Simulation summary

When YNiSb (space group F-43m, cubic) is calculated with BLYP, the heat of formation is -0.89 eV atom⁻¹.
When CsBi4Te6 (space group C2/m, monoclinic) is calculated with r2SCAN, the heat of formation is -0.44 eV atom⁻¹.
When SrMgF4 (space group P21, monoclinic) is calculated with SCAN, the heat of formation is -4.05 eV atom⁻¹.
We ran PBE+D3 on Ba4B11O20F (space group Cmc21, orthorhombic) and found that its heat of formation is -2.74 eV atom⁻¹.
When GdAgGe (space group P-62m, hexagonal) is calculated with BEEF-vdW, the heat of formation is -0.61 eV atom⁻¹.
When TiRh (space group P4/mmm, tetragonal) is calculated with PBE, the heat of formation is -0.74 eV atom⁻¹. Experiment gives TiRh (phase not stated) a formation enthalpy of -143 kJ/mol (calorimetry at 1400 K, high-temperature mixing calorimetry).
When AuSe (space group C2/m, monoclinic) is calculated with r²SCAN, corrected for spin-orbit coupling, the heat of formation is -0.13 eV atom⁻¹. In experiments on it, the formation enthalpy is -8.361 kJ/mol (powder, 298.15 K, EMF of solid-state galvanic cells).
When Li2SO4·H2O (space group P21, monoclinic) is calculated with revPBE, the heat of formation is -1.52 eV atom⁻¹. In experiments on it, the formation enthalpy is -1730 kJ/mol for Li2SO4(H2O), or -1.793 eV/atom (monoclinic, 298 K).
When MgBr2 (space group P-3m1) is calculated with PBE, the heat of formation is -1.51 eV atom⁻¹. Measurements on it find a formation enthalpy of -524.2 kJ/mol (powder, 298 K, solution calorimetry).
We ran MS2 on Ba2ZnV2O8 (space group P21/c) and found that its heat of formation is -2.67 eV atom⁻¹.
We ran r2SCAN on Ta4AlC3 MAX phase and found that its heat of formation is -0.65 eV atom⁻¹.
When Tb3Fe5O12 (space group Ia-3d) is calculated with HSE06, the heat of formation is -2.53 eV atom⁻¹.
We ran AM05 on TmIn3 (space group Pm-3m) and found that its heat of formation is -0.42 eV atom⁻¹.
We ran r²SCAN+D4 on rock-salt SnTe (space group Fm-3m) and found that its heat of formation is -0.27 eV atom⁻¹. Experimentally, it has a formation enthalpy of -61.3 kJ/mol (298 K).
When half-Heusler TiPtSn is calculated with r²SCAN, corrected for spin-orbit coupling, the heat of formation is -0.93 eV atom⁻¹.
We ran PBE0 on SbAs (space group R3m) and found that its heat of formation is 0.02 eV atom⁻¹.
We ran PBE+D3 on alpha-Bi2Mo3O12 (remark: D3 may have made this false; it relaxed far from the starting structure) and found that its heat of formation is -1.82 eV atom⁻¹.
When CsCuS6 (space group P-1, triclinic) is calculated with vdW-DF2, the heat of formation is -0.40 eV atom⁻¹.
We ran SCAN on LaIr3 (space group R-3m) and found that its heat of formation is -0.62 eV atom⁻¹.
When rock-salt ZrN (space group Fm-3m) is calculated with PBE0, the heat of formation is -1.83 eV atom⁻¹. Experiment gives it a formation enthalpy of -365.5 kJ/mol (B1).
We ran MS2 on rhombohedral AgTaO3 (space group R3c, rhombohedral) and found that its heat of formation is -1.99 eV atom⁻¹.
When portlandite Ca(OH)2 is calculated with BLYP, the heat of formation is -1.94 eV atom⁻¹. Measurements on it find a formation enthalpy of -235.8 kcal/mol, or -2.045 eV/atom (portlandite, 298 K).
When cubic Laves phase LaRh2 is calculated with rVV10, the heat of formation is -0.69 eV atom⁻¹.
We ran r²SCAN-L on CdP4 (space group P21/c, monoclinic) and found that its heat of formation is -0.13 eV atom⁻¹.
When chalcopyrite CdSnAs2 (space group I-42d, tetragonal) is calculated with r²SCAN+D4, the heat of formation is -0.19 eV atom⁻¹. As measured, it has a formation enthalpy of -60.7 kJ/mol.
We ran r2SCAN on TiOCl (space group Pmmn, orthorhombic) and found that its heat of formation is -2.64 eV atom⁻¹. When it is measured, the formation enthalpy is -184.2 kcal/mol, or -2.663 eV/atom (298 K).
When B2 RhAl (space group Pm-3m) is calculated with r²SCAN-L, the heat of formation is -1.07 eV atom⁻¹. As measured, it has a formation enthalpy of -212.7 kJ/mol (powder, direct synthesis calorimetry).
When CeRh3 (space group Pm-3m) is calculated with B3LYP, the heat of formation is -0.73 eV atom⁻¹.
We ran optB86b-vdW on fluorite-type CoSi2 (space group Fm-3m) and found that its heat of formation is -0.46 eV atom⁻¹. In the lab, it shows a formation enthalpy of -102.9 kJ/mol, or -0.3555 eV/atom.
When Pd2Ga (space group Pnma, orthorhombic) is calculated with r2SCAN, the heat of formation is -0.64 eV atom⁻¹. As measured, it has a formation enthalpy of -193 kJ/mol (give or take 0.021, by high-temperature direct synthesis calorimetry).
When α-GeSe is calculated with r²SCAN-L, the heat of formation is -0.21 eV atom⁻¹. In the lab, it shows a formation enthalpy of -50.3 kJ/mol, or -0.261 eV/atom (298.15 K, fluorine combustion calorimetry).
We ran PBE on NaIn(TeO3)2 (space group Pbca, orthorhombic) and found that its heat of formation is -1.30 eV atom⁻¹.